Calculated properties

| Crystal | Symmetry | System | Functional | Remark | Result | measured |
|---|---|---|---|---|---|---|
| cubic BiOY3 | Pm-3m | - | r²SCAN+rVV10 | - | bulk modulus 85 GPa | - |
| rhombohedral F2Mg3Nb4O12 | R-3m | - | HSE06 hybrid DFT | - | theoretical bandgap 4.0 eV | - |
| orthorhombic CsCuS4Y2 | Cmcm | neutral yttrium monovacancy | r²SCAN+rVV10 | unsure | net magnetic moment of the vacancy supercell relative to the pristine supercell 0.00 Bohr magnetons | - |
| monoclinic GaPtY2 | P21/m | - | r2SCAN meta-GGA | - | ρ 8.02 g cm⁻³; energy relative to competing phases 28 meV per atom; cohesion energy 5.22 eV atom⁻¹; electronic DOS g(E_F) 0.70 per eV per atom | - |
| LuO3Rh perovskite | - | - | r2SCAN meta-GGA | - | enthalpy of formation -2.4 eV atom⁻¹ | formation enthalpy -1180 kJ/mol (at 298 K, by a solid-electrolyte electrochemical cell) |
| (110) tetragonal GeIn2S surface | I-42d | - | the study of adsorption in HSE06+D4 (starting from r²SCAN's structures) | - | C adsorption energy (HSE06+D4) 3.96 eV | - |
| Ca3Fe2Re2O12 | P1 | - | r²SCAN+U | - | enthalpy of formation -2.3 eV atom⁻¹ | - |
| tetragonal O32Sn3VZr12 | I-42m | - | r2SCAN meta-GGA | - | V/N 11 Å3/atom | - |